Computed values

Q: What does PBE give for Hf₃Co₂Si₃ (#63)?
A: The max. atomic spin moment m_s is 0.160 μ_B.

Task: estimate the PBEsol result for a freestanding sheet of CoCl₂.
Answer: max. atomic spin moment m_s 2.430 μ_B

Task: estimate the HSEsol result for monoclinic MnSb2S4 (C2/m).
Answer: max. atomic spin moment m_s 4.460 μ_B

Task: estimate the HSE06 result for HfTi₂NbO₈ (#44).
Answer: max. atomic spin moment m_s 0.454 μ_B

Task: estimate the LAK result for H₂MnO₂ (#12) (-1% uniaxial strain along [100]).
Answer: max. atomic spin moment m_s 4.555 μ_B
Experiment gives unstrained H2MnO2 (trigonal, P-3m1) an ordered moment of 4.9 μB (for Mn, 4.2 K).

Task: estimate the HSE06 result for a freestanding sheet of CdMnCl₄ (+3.6% biaxial strain in its plane).
Answer: max. atomic spin moment m_s 4.571 μ_B

Task: estimate the PBE+U result for Sr₂Mn₃CuO₆ (#69).
Answer: max. atomic spin moment m_s 3.360 μ_B

Q: What does PBE+U give for Cu₂NiF₅ (#15)?
A: The max. atomic spin moment m_s is 1.840 μ_B.

Task: estimate the optB88-vdW result for Cs₄Cr₂S₅ (#8).
Answer: max. atomic spin moment m_s 2.750 μ_B

Q: What does r2SCAN give for K₂NbVO₆ (#123)?
A: The max. atomic spin moment m_s is 0.000 μ_B.

Q: What does PBE give for Ni₄Ge₃As₉ (#8)?
A: The max. atomic spin moment m_s is 0.000 μ_B.

Q: What does PBEsol give for LaFe3B4O12 (R32) (-0.75% biaxial strain in the (0001) plane) (remark: not the ground state)?
A: The max. atomic spin moment m_s is 4.058 μ_B, the energy relative to the unstrained structure is 1.390 meV atom⁻¹ and the average in-plane stress (σ_xx + σ_yy)/2 (tensile > 0) is -2.705 GPa.

Task: estimate the HSE06 result for La2CoHfO6 (Fm-3m) (remark: not the ground state).
Answer: max. atomic spin moment m_s 2.655 μ_B

Q: What does r2SCAN give for SrNi₂Ga₂O₇ (#15)?
A: The max. atomic spin moment m_s is 1.900 μ_B.

Task: estimate the r2SCAN result for K₂Cr₄O₉ (#84).
Answer: max. atomic spin moment m_s 2.020 μ_B

Q: What does r2SCAN give for TiBiFe2O6 (R3)?
A: The max. atomic spin moment m_s is 3.786 μ_B.

Q: What does PBE+U give for ScBiMn2O6 (R3)?
A: The max. atomic spin moment m_s is 4.470 μ_B.

Q: What does r2SCAN give for Ca2RuMnO6 (P21/c)?
A: The max. atomic spin moment m_s is 3.540 μ_B.

Task: estimate the HSE06 result for CoZnO₂ (#1) (on the lattice of MnZnO2).
Answer: max. atomic spin moment m_s 2.519 μ_B

Q: What does revTPSS give for trirutile-type NiTa₂O₆ (spins alternating (001) planes)?
A: The max. atomic spin moment m_s is 1.578 μ_B.
When NiTa2O6 (tri-rutile, P42/mnm) is measured, the ordered moment is 1.93 μB (for Ni, 2 K, neutron powder diffraction).

Q: What does PBEsol give for rutile MoO2 (P42/mnm) (started as P21/c)?
A: The max. atomic spin moment m_s is 1.573 μ_B and the ΔE relative to the rutile structure is -36.42 meV atom⁻¹.

Task: estimate the PBEsol result for CsNaMnF₆ (#216).
Answer: max. atomic spin moment m_s 2.696 μ_B

Q: What does LAK give for lepidocrocite (HFeO₂) (#63) (at 10 GPa) (remark: not the ground state)?
A: The max. atomic spin moment m_s is 4.198 μ_B.
In experiments on HFeO2 (α (goethite), Pnma) at ambient pressure, the ordered moment is 4 μB (for Fe).

Task: estimate the HSE06 result for NaFeO2 (C2/m).
Answer: max. atomic spin moment m_s 4.202 μ_B
When NaFeO2 (β, Pna21) is measured, the ordered moment is 4.2 μB (for Fe, 290 K).

Q: What does PBEsol give for rutile-type MnF₂?
A: The max. atomic spin moment m_s is 4.523 μ_B.
When MnF2 (P42/mnm) is measured, the ordered moment is 5 μB (rutile, for Mn).

Task: estimate the PBE result for KNiP₃O₉ (#146).
Answer: max. atomic spin moment m_s 1.641 μ_B

Task: estimate the r2SCAN result for RbCoZn₃F₉ (#1).
Answer: max. atomic spin moment m_s 2.770 μ_B

Q: What does r2SCAN give for Sr₃Cr₂MnO₉ (#194)?
A: The max. atomic spin moment m_s is 2.640 μ_B.

Task: estimate the RPBE result for VSe (#63).
Answer: max. atomic spin moment m_s 2.217 μ_B

Q: What does PBE+U give for SrLa3Ni2O8 (Amm2)?
A: The max. atomic spin moment m_s is 1.660 μ_B.

Q: What does PBE give for MnCoAl₁₂ (#38)?
A: The max. atomic spin moment m_s is 0.000 μ_B.

Q: What does PBE+D3(BJ) give for MoVS₃Te (#156) (-1.2% biaxial strain in the (0001) plane)?
A: The max. atomic spin moment m_s is 0.596 μ_B, the energy relative to the unstrained structure is 4.042 meV atom⁻¹ and the average in-plane stress (σ_xx + σ_yy)/2 (tensile > 0) is -2.784 GPa.